Simulation summary

trigonal LaIrCoO6 (P312), 2 GPa; HSE06 (remark: doubtful); theoretical E_g: 1.01 eV
monoclinic C4Br2F6Te (C2/c), 1.5 GPa; CAM-B3LYP+SOC; theoretical E_g: 6.23 eV
Zr3Ti3Sn2 (P-6m2); LDA; theoretical E_g: 0.00 eV
La2PtNi3 (R-3m), on the lattice of Ca2PtNi3; HSE06; theoretical E_g: 0.00 eV
tetragonal CaLaFe4Si4 (P4/mmm), in the CaLaFe4Ge4 lattice; PBEsol+DMFT; theoretical E_g: 0.00 eV
Nb4Mn4Ni4Al3Ga (P-43m); LDA; theoretical E_g: 0.00 eV
C18H14O2Se2 (P-1); PBEsol+D3(BJ); theoretical E_g: 0.69 eV
tetragonal Nb3Au2 (I4/mmm), -3% uniaxial deformation along [001]; AM05; theoretical E_g: 0.00 eV
monoclinic Zr6Al2PN (C2/m); HSEsol; theoretical E_g: 0.00 eV
trigonal Rb3ClBr2 (P-3m1); HSE06; theoretical E_g: 5.48 eV
triclinic C14H30Cl2N4O8 (P1), 1 GPa; rVV10; theoretical E_g: 4.39 eV
Mg2AlSbN4 (Pmn21); HSE06; theoretical E_g: 3.14 eV
cubic VF3 (Pm-3m); PBEsol+DMFT; theoretical E_g: 1.90 eV
C17Fe5PdO16 (P-1); optB86b-vdW+U; theoretical E_g: 1.77 eV
tetragonal CoNiGa2 (P4/mmm), ordered, space group P4/mmm, 33% unlike pairs; PBEsol; theoretical E_g: 0.00 eV
orthorhombic Ag2SiS2Se (Imm2); B1WC; theoretical E_g: 1.33 eV
monoclinic InGa3Al4As8 (C2); HSE06; theoretical E_g: 1.68 eV
monoclinic CdI3 (C2), +2.4% (100) biaxial strain; PBEsol; theoretical E_g: 1.91 eV
Hg2GeSiAs4 (Aem2); HSE06; theoretical E_g: 0.00 eV
monoclinic HfMoSe4 (Cm); HSE06+D3(BJ); theoretical E_g: 0.00 eV
wolframite-type NiMoO4 (P2/c), parallel spins; N12-SX; theoretical E_g: 2.23 eV [expt.: NiMoO4 (P2/c): band gap 1.7 eV (polycrystal, 295 K, optical reflectance edge)]
chalcopyrite CuAlS2, applied [100]–[001] shear of +2.25%; HSE06; theoretical E_g: 3.18 eV [expt.: unstrained CuAlS2 (chalcopyrite, I-42d): band gap 3.49 eV (direct)]
monoclinic AuInGeSe2S2 (C2), uniaxial ε_[100] = +1.6%, ε_⊥ = 0; GLLB-SC; theoretical E_g: 1.69 eV
rhombohedral SbGaSeTe2 (R3m), 2 GPa; vdW-DF-C09; theoretical E_g: 0.00 eV
cubic K2TeBr6 (Fm-3m), -2% uniaxial strain along [001]; GW (G₀W₀@r2SCAN); theoretical E_g: 3.40 eV [expt.: unstrained K2TeBr6 (P21/c): optical gap 2.17 eV (optical)]
rhombohedral Cd3MnTe4 (R3m), spins antiparallel between neighbouring (10-10) planes; HSE06; theoretical E_g: 1.82 eV
CaLaSe2 (P4/mmm), +1.5% biaxial strain in the (001) plane, other dimensions held; HSE06; theoretical E_g: 0.00 eV
1T-SnSe2; rev-vdW-DF2; theoretical E_g: 0.29 eV [expt.: band gap 1.2 eV (300 K, optical absorption)]
Cs2TiF2I4 (C2/m); LDA; theoretical E_g: 0.59 eV
orthorhombic MnSnPAs (I212121); r2SCAN (remark: not the ground state); theoretical E_g: 0.00 eV
tetragonal CuSiP2 (I-42d); HSE06; theoretical E_g: 0.00 eV
trigonal AuScSe2 (P3m1), in the AgScSe2 lattice; HSE06; theoretical E_g: 1.62 eV